* MgGa2Se2Te2 (space group #5), (100) plane strained biaxially by +1%: MACE-MPA-0 (machine-learned potential) atomic volume 30 A^3/atom
* AgBr (space group #136): PET-MAD-S 1.6 (machine-learned potential) (remark: doubtful: it relaxed to a cell whose proportions differ from the given one's by over 8%) atomic volume 30 A^3/atom [measured: AgBr (Fm-3m): volume 24.04 Å³/atom (diffraction)]
* MgZnYSi2 (space group Pmmm): optB88-vdW DOS within ~0.4 eV of EF 0.334 states/eV per atom
* Ba2CuAgCd2S5 (space group #8), (001) plane strained biaxially by +0.75%: DFT (PBEsol) energy relative to the unstrained structure 0.780 meV/atom, half-trace of the in-plane stress tensor (compression negative) 0.727 GPa
* BaMn2Bi2 (space group #139), P = 0.5 GPa: BEEF-vdW net magnetic moment μ 0.0 μB/atom
* Al4P2AsSb (space group #38), (001) plane strained biaxially by -1.5%: r2SCAN meta-GGA longest As–X distance (X = first-shell neighbor) 2.474 Å, out-of-plane strain normal to (001) 1.402 %
* V2Al3 (space group #83), cell parameters taken from Ti2Al3: DFT (PBEsol) DOS within ~0.2 eV of EF 0.789 states/eV per atom
* Cd2Si2PSbAs2 (space group C2): HSE06 hybrid DFT calculated VBM–CBM gap 1.3 eV
* NaMgCuSe2 (space group #13): DFT (PBEsol) aggregate shear-wave velocity VS 1.747 km/s, ΘD (elastic) 204.7 K
* tetragonal scheelite LuNbO4: r2SCAN meta-GGA calculated Eg^dir 4.299 eV
* Zr4TiCu (space group #123): rMS-RPBEl (remark: doubtful: it includes the strain energy of another functional's geometry) formation energy per atom 0.0 eV atom⁻¹
* Ga3AlPSb3 (space group #8), (010) plane strained biaxially by +2%: DFT (PBEsol) minimum optical phonon frequency ω_min at the Γ point (imaginary modes negative) 47.82 cm-1